DFT results

HSE06 run on cubic strontium pyroantimonate in Fd-3m finished: calculated bandgap = 0.1 eV [measured: Sr2Sb2O7 (Imma): band gap 3.86 eV]
HSE06 run on Zn2InPN4 in Pmn21 finished: calculated bandgap = 2.9 eV
r²SCANh run on tetragonal In4Sn2RuSi2O9 in I4/mmm finished: calculated bandgap = 2.0 eV
DD-r²SCANH run on orthorhombic ordered Sc0.5Al0.5N in Pna21 finished: calculated bandgap = 4.9 eV
r²SCAN+rVV10 run on tetragonal CdZn2BeTe4 in P-4m2 finished: calculated bandgap = 1.9 eV
r²SCAN run on monoclinic CoPtP3S in P21, spin-unpolarized finished: calculated bandgap = 0.5 eV
HSE06 run on rhombohedral ordered Hg0.5Zn0.5Br2 in R-3m finished: calculated bandgap = 3.1 eV
HSE06 run on tetragonal Ba2CaMg2As2F4 in I4/mmm finished: calculated bandgap = 2.2 eV
HSE06 run on orthorhombic InSbSe3 in Pnma finished: calculated bandgap = 1.6 eV [measured: band gap 0.92 eV (optical measurement)]
HSE06 run on orthorhombic GdScRuB6 in Pbam finished: calculated bandgap = 0.0 eV
G0W0 with spin-orbit coupling run on ZnGeN2 in P-4m2 finished: calculated bandgap = 2.7 eV [measured: ZnGeN2 (Pna21): band gap 3.2 eV]
r²SCAN+rVV10 run on hexagonal MgTeS3 in P63 finished: calculated bandgap = 2.4 eV
HSE06 run on Cs2ZnAlAs2Br in I-4m2 finished: calculated bandgap = 1.2 eV
r²SCAN run on rhombohedral scandium monocarbide in R-3c finished: calculated bandgap = 0.0 eV [measured: ScC (Fm-3m): band gap 0 eV (a metal, no gap)]
r²SCAN run on cubic ZnSeS in P213 finished: calculated bandgap = 1.4 eV
HSE06 run on monoclinic aluminum(III) oxide in C2/m finished: calculated bandgap = 5.8 eV [measured: Al2O3 (phase not stated): band gap 8.7 eV (approximate value)]
HSE06 run on monoclinic Sr3MoO6 in P21/c finished: calculated bandgap = 3.7 eV
HSE06 run on trigonal Cu5Sc3Se7 in P3 finished: calculated bandgap = 1.5 eV
HSEsol run on tetragonal LiCuSc2O2Se2 in P-4m2 finished: calculated bandgap = 2.4 eV
r²SCAN run on VMo3N in P4/nmm finished: calculated bandgap = 0.0 eV
r²SCAN run on La6Ni6P16S in I-43m finished: calculated bandgap = 0.0 eV
HSE06 run on MgZn2N2 in Ibca finished: calculated bandgap = 1.5 eV
HSE06 run on rhombohedral Ge2SiAs in R-3m finished: calculated bandgap = 0.5 eV
HSE06 run on monoclinic Na2ZnPbSn4 in Cc finished: calculated bandgap = 0.5 eV